Computed values

HISS gives Pd$_{2}$CuSn$_{4}$ [R-3m] (pressurized to 3 GPa) an average DOS within approximately ±0.2 eV of the Fermi level of 0.263 states/eV per atom. DFT-r2SCAN gives La$_{2}$FeNiO$_{6}$ [R-3] an average DOS within approximately ±0.2 eV of the Fermi level of 0.102 states/eV per atom, a spin polarisation of the electronic states near the Fermi level of 99.93 % and a highest spin magnetic moment among all atomic sites of 3.673 μ_B. r2SCAN+SOC predicts that Co2HfSi2 [I4/mmm] has an average DOS within approximately ±0.2 eV of the Fermi level of 0.425 states/eV per atom. DFT-r2SCAN predicts that MgCuZn$_{2}$Se$_{4}$ [I-42m] (cell parameters taken from MgAgZn$_{2}$Se$_{4}$) has an average DOS within approximately ±0.2 eV of the Fermi level of 0.662 states/eV per atom. DFT (LDA) gives ScCo2Sn [Fm-3m] (at 5 GPa) an average DOS within approximately ±0.2 eV of the Fermi level of 0.513 states/eV per atom, an average v$_{F}$ of 3.324 10⁵ m/s, a spin polarisation of the electronic states near the Fermi level of 42.09 % and a highest spin magnetic moment among all atomic sites of 0.568 μ_B. When ScCo2Sn (Fm-3m) at ambient pressure is measured, the ordered moment is 0.55 μB (for Co, magnetization at 5 K). optB86b-vdW gives CaTiSb$_{2}$ [R3m] an average DOS within approximately ±0.2 eV of the Fermi level of 0.465 states/eV per atom and an average v$_{F}$ of 3.647 10⁵ m/s. DFT-PBEsol predicts that Zr$_{2}$ZnIn [Cmmm] has an average DOS within approximately ±0.2 eV of the Fermi level of 0.725 states/eV per atom, an average v$_{F}$ of 3.534 10⁵ m/s, a G$_{H}$ of 48.27 GPa, a VRH Young's modulus of 125.9 GPa, a direction-averaged ω$_{p}$ of 4.317 eV and a directionally averaged resistivity–mean free path product of 12.22 10⁻¹⁶ Ω m². TM predicts that WAl$_{2}$ [Cmcm] has an average DOS within approximately ±0.2 eV of the Fermi level of 0.262 states/eV per atom. HSE12+SOC predicts that PtTe$_{2}$ [P-3m1] (uniaxial strain ε = +0.5% along [11-20]) has an average DOS within approximately ±0.2 eV of the Fermi level of 0.293 states/eV per atom, an average v$_{F}$ of 4.968 10⁵ m/s, a ΔE vs. the undeformed cell of 0.296 meV per atom and a σ (uniaxial, tension positive) of 0.547 GPa. r2SCAN+SOC gives NbV$_{2}$Si$_{6}$ [C222] an average DOS within approximately ±0.2 eV of the Fermi level of 0.466 states/eV per atom. BEEF-vdW gives HfZrRh6 [P4/mmm] (on the lattice of HfNbRh6) an average DOS within approximately ±0.2 eV of the Fermi level of 0.865 states/eV per atom. DFT-r2SCAN predicts that Zn4SSeTe2 [Pmm2] has an average DOS within approximately ±0.2 eV of the Fermi level of 0.196 states/eV per atom. DFT-r2SCAN predicts that SrFeCoP$_{2}$ [I-4m2] has an average DOS within approximately ±0.2 eV of the Fermi level of 0.366 states/eV per atom, a G$_{H}$ of 65.13 GPa, a VRH Young's modulus of 161.4 GPa, a c$_{11}$ of 244.8 GPa, a c$_{12}$ of 64.84 GPa and a c$_{13}$ of 58.98 GPa. AM05 gives Sr$_{2}$Ag [Pnnm] (pressurized to 1 GPa) an average DOS within approximately ±0.2 eV of the Fermi level of 0.624 states/eV per atom. r2SCAN+rVV10 predicts that 2H-NbS$_{2}$ [P6$_{3}$/mmc] ((0001) in-plane biaxial strain of +2.4%) has an average DOS within approximately ±0.2 eV of the Fermi level of 1.003 states/eV per atom, a ΔE vs. the undeformed cell of 16.91 meV per atom and an average of the two in-plane principal stresses (tension taken as positive) of 5.462 GPa. DFT-HSE06 predicts that HfZrSn [P4/nmm] has an average DOS within approximately ±0.2 eV of the Fermi level of 0.617 states/eV per atom.